Simulation summary

1. LaAu2 (P6/mmm), (10-11) surface plane, 5.4 Å film: r2SCAN average distance from each atom to its closest neighbor 2.846 angstrom, z_max − z_min of the slab's atomic positions 3.404 angstrom, minimum atomic pair distance r_min 2.755 angstrom
2. Sb2Te3 (antimony tritelluride) (R-3m), freestanding sheet, 3 layers: HSE06 E_vac − E_VBM 4.73 eV
3. beta-gallium(III) nitride, (110) surface plane, 8.0 Å film: r2SCAN CBM depth below vacuum 4.22 eV [measured: GaN (P63mc): electron affinity = 4.1 eV]
4. FeCo2Ni4 (R-3m), (11-20) surface plane, 4.9 Å film: PBEsol net magnetic moment μ 1.31 μB per atom
5. ordered Si1.5Ge0.5N2O (P1): PBE crystal density 3.216 g/cm3, average distance from each atom to its closest neighbor 1.692 angstrom, cell parameter a 4.962 angstrom, b lattice parameter 5.332 angstrom, lattice constant c 5.344 angstrom, mean bond length at the Si site for 4-fold coordination 1.715 angstrom
6. ordered GaP0.4As0.6 (Imm2): MACE-MPA-0 (machine-learned potential) K_0 75 GPa
7. Fe2Co (Fmmm): r2SCAN (remark: doubtful: it includes the strain energy of another functional's geometry) formation energy per atom -0.10 eV per atom
8. cubic strontium titanium oxide, neutral Ti(Sr) defect, 40-atom cell: PBE+U net spin magnetization integrated over the cell 1.998 μB, maximum site-projected spin moment 1.715 μB
9. MgTiN2 (Pnma): PBE cell parameter a 6.116 angstrom, b lattice parameter 4.282 angstrom, lattice constant c 7.121 angstrom, crystal density 3.569 g/cm3, average distance from each atom to its closest neighbor 1.982 angstrom, minimum atomic pair distance r_min 1.928 angstrom
10. V2WO8 (P2): r2SCAN harmonic average of the effective mass of holes over crystal directions 1.863 m0
11. TiAl (titanium monoaluminide) (P-6m2), (11-20) surface plane, 8.5 Å film: PBEsol E_vac − E_F 3.44 eV
12. HfTa (R-3m), (11-20) surface plane, 6.1 Å film: r2SCAN density of states N(E) averaged over approximately E_F ± 0.2 eV 1.152 states/eV per atom
13. ordered Ge0.5Si0.5O2 (P2_1), (001) surface plane, 7.0 Å film: HSE06@PBE calculated minimum direct energy gap 4.888 eV
14. tetragonal lanthanum carbide (I4/mmm): PET-MAD-S 1.6 (machine-learned potential) mean atomic volume 17.2 A^3/atom [measured: volume = 16.95 Å³/atom (diffraction)]
15. CoCuAl (F-43m): PBE (remark: without LO-TO splitting) maximum zone-center phonon frequency (no LO-TO splitting) 296 cm^-1
16. BaPtP (P213), Te substituting for P, 12.5% Te: PBE density of states N(E) averaged over approximately E_F ± 0.4 eV 0.406 states/eV per atom
17. Zr2SnMoTe8 (P2/m): r2SCAN (remark: not the ground state) net magnetic moment μ 0.11 μB per atom
18. ZrTiC2 (R-3m), Hf substituting for Zr, 1 in 7: PBE substitution energy -0.22 eV
19. Au2P3 (C2/m), neutral N interstitial, 30-atom cell, Au-rich: PBE+D3(BJ) (remark: doubtful: it includes the strain energy of another functional's geometry) formation energy 1.66 eV
20. Ga2TeSe (Cm), sheet, 1 layer: PBE+D3(BJ) formation energy per atom -0.35 eV per atom
21. zinc-blende mercuric selenide, (110) surface plane, 6.5 Å film: LDA CBM depth below vacuum 4.91 eV
22. PtNiGeSi (Pmc2_1), (110) surface plane, 9.1 Å film: PBEsol density of states N(E) averaged over approximately E_F ± 0.2 eV 0.373 states/eV per atom
23. NaH6TeO6F (R3), neutral V(H) defect (site 1 of 2), 30-atom cell: LDA net spin magnetization integrated over the cell 1 μB, maximum site-projected spin moment 0.552 μB
24. rutile-type silicon dioxide, (001) surface plane, 4.0 Å film: PBE calculated E_g 1.92 eV [measured: bulk SiO2 (P42/mnm): optical gap = 8.75 eV (single crystal, 290 K, optical absorption threshold)]